Simulation summary

crystal & space group & system & functional & remark & result & experiment \\
\hline
In9Sn7PTe15 & R-3m & (02-21) surface & r²SCAN & on the In4Sn4PTe7 side of (02−21), O next to In, H to P & barrier to splitting gaseous H2O in r2SCAN 0.31 eV; barrier to splitting adsorbed H2O in r2SCAN 0.71 eV; transition-state energy for splitting H2O in r2SCAN 0.31 eV; energy of H2O's fragments side by side in r2SCAN 0.22 eV & - \\
Y$_2$HfN$_3$ & No. 164 & - & r²SCAN & - & shear modulus 151 GPa; Young's modulus 363 GPa & - \\
TaN$_2$H$_2$ & No. 160 & - & r2SCAN+rVV10 & the magnetic order is undecided & net magnetic moment 0.00 μB/atom & - \\
ordered In$_{0.8}$Al$_{0.2}$N & No. 82 & - & r²SCAN & - & volume 14.4 Å³/atom & - \\
ReCo & No. 187 & - & r²SCAN & - & largest atomic moment 1.49 μB; magnetisation 0.00 T; size of the spin polarisation at Fermi level 0.00 %; lead of parallel spins over the best other order -23 meV per magnetic atom & - \\
CsSrRu4As4 & P4/mmm & (001) surface & GGA-PBEsol & - & surface energy 0.31 J/m2 & - \\
NbAlSb & P4/nmm & (001) surface & r²SCAN & on (001), nearest to Nb & barrier to splitting gaseous H2 in r2SCAN 1.29 eV; transition-state energy for splitting H2 in r2SCAN 1.29 eV & - \\
Na$_2$SbOF$_5$ & No. 31 & - & r2SCAN+rVV10 & - & bulk modulus 40 GPa & - \\
Ba$_4$As$_2$Te(100) surface & No. 122 & - & r²SCAN & - & surface energy 0.52 J/m2 & - \\
tetragonal Bi$_{4}$Mo$_{26}$Rb & P4/mmm, #123 & - & r²SCAN & - & shear modulus 54 GPa; Young's modulus 138 GPa & - \\
LiSr$_2$ReO$_6$ & No. 87 & - & r²SCAN & - & formation energy -2.58 eV/atom & - \\
Zr$_2$Ir$_6$B(311) surface & No. 225 & - & r²SCAN & - & work function 4.56 eV & - \\
Zn$_{15}$Sn$_8$GeSi$_8$As$_{32}$(101) surface & No. 81 & - & r²SCAN & - & surface energy 0.62 J/m2 & - \\
Bi$_2$Te$_3$ & No. 164 & - & r2SCAN+rVV10 & - & formation energy -0.27 eV/atom & Bi2Te3 (R-3m): formation enthalpy -77.4 kJ/mol (298 K) \\
Mg$_2$TiGeO$_6$ & No. 146 & - & HSE & - & net magnetic moment 0.00 μB/atom & - \\
cubic BaF2 & Fm-3m & - & r²SCAN & - & volume 19.8 Å³/atom & volume 19.86 Å³/atom (diffraction) \\
ScAu$_2$Ga & No. 123 & - & r²SCAN & - & formation energy -0.55 eV/atom & - \\
PbIn$_{16}$Se$_7$S$_{16}$ & No. 1 & - & HSEsol & - & calculated band gap 2.03 eV & - \\
Pd$_8$InB & No. 156 & - & GGA-PBEsol & - & bulk modulus 187 GPa & - \\
KV$_2$Mo$_2$O$_8$(AsO$_4$) & No. 2 & - & r2SCAN+rVV10 & - & formation energy -2.19 eV/atom & - \\
CaHfN$_2$ & No. 129 & - & r²SCAN & - & formation energy -1.63 eV/atom & - \\
PdAg$_2$Se(110) surface & No. 63 & sites: 1 & RPA, on RPBE's structures & - & adsorption energy of O in the RPA 2.35 eV; adsorption energy of OOH in the RPA 3.93 eV; adsorption energy of O less that of OOH in the RPA -1.58 eV & - \\
Ca$_2$V$_2$Si$_3$O$_{12}$ & No. 142 & - & a learned potential, on a structure that the potential relaxed and DFT didn't & - & volume by a learned potential, on a structure that it relaxed and DFT didn't 10.97 Å³ per atom; formation energy by a learned potential, on a structure that it relaxed and DFT didn't -3.021 eV per atom; energy above rivals by a learned potential, on a structure that it relaxed and DFT didn't 89 meV per atom & - \\
Ag$_7$CuMnGa$_7$O$_8$S$_8$ & No. 1 & - & r²SCAN & the magnetic order is undecided & largest atomic moment 3.33 μB; magnetisation 0.08 T; lead of parallel spins over the best other order 0.0 meV per magnetic atom & - \\
AgGaGe$_2$O$_6$ & No. 15 & - & HSE & - & calculated least direct gap 3.27 eV; calculated band gap with spin-orbit coupling 3.10 eV & - \\
Na6BiNb5F36 & P1 & (001) surface & band alignment in G0W0 (on r2SCAN's bands) & from the mean of two unlike faces & ionisation energy by G0W0 13.17 eV; electron affinity by G0W0 at the most stable face 5.81 eV & - \\
Ni$_2$Pt & No. 12 & - & r²SCAN & - & largest atomic moment 0.98 μB; magnetisation 0.61 T; size of the spin polarisation at Fermi level 57 %; lead of parallel spins over the best other order 19.3 meV per magnetic atom & - \\
Sr$_{11}$Ge$_4$N$_6$ & No. 125 & - & r²SCAN & - & density 4.48 g/cm³; energy above competing phases 8 meV/atom; cohesive energy 3.80 eV/atom & - \\
ZnTh2N2 & I4/mmm & - & r²SCAN & - & density 8.71 g/cm³; energy above competing phases 76 meV/atom; cohesive energy 5.93 eV/atom; states at Fermi level 0.26 per eV per atom & - \\
Ca8As2S5 & I4/mmm & (100) surface & r²SCAN & - & work function 4.75 eV & - \\
Mg$_{10}$Sb$_2$Te$_7$ & No. 119 & - & r2SCAN+rVV10 & - & volume 32.2 Å³/atom & - \\
Ba$_2$BiVO$_6$ & No. 36 & - & r2SCANh & - & calculated least direct gap 3.95 eV; density 5.57 g/cm³; energy above competing phases 46 meV/atom & - \\